First-principles data

## Li2NbOsS6 (R-3), at 8 GPa
DFT (PBE) results
theoretical band gap: 0.0 eV

## 4H-SnS2 (P63mc)
DFT-LDA results
mean electron mass: 0.37 m_e

## 4H-Ag (P63/mmc)
DFT (PBE) results
lattice constant a: 2.919 Å
lattice constant c: 9.669 Å
density: 10.04 g/cm³
mean distance to the nearest neighbour: 2.919 Å
shortest distance from Ag to its first shell of neighbours: 2.919 Å
longest distance from Ag to its first shell of neighbours: 2.947 Å
lab value: a = 2.886, c = 10 Å (diffraction); Ag (Fm-3m): density 10.5 g/cm³ (pure)

## rhombohedral Pb2CuB2O6 (R-3m), at 12 GPa
DFT (PBE) results
net moment: 0.1 μB/atom

## α-GeTe (R3m), under biaxial strain of -2.4% in the (10-10) plane, other dimensions fixed
PET-OMAD-S (machine-learned potential) results
lowest optical phonon at the zone centre (negative if imaginary): 48.79 cm⁻¹

## monoclinic Sn2OF2 (C2/m), uniaxially strained by -2.25% along [001], zero transverse strain
GLLB-SC results
remark: doubtful: the k-points may have missed a band edge, or a crossing of bands
theoretical band gap: 4.0 eV

## trigonal ZnSiN2 (P3m1), +1.2% equibiaxial strain in (0001)
PET-OMat-S (machine-learned potential) results
volume: 11 Å³/atom

## orthorhombic ordered Ge0.625Si0.375 (Pmm2)
MACE-MPA-0 (machine-learned potential) results
volume: 22 Å³/atom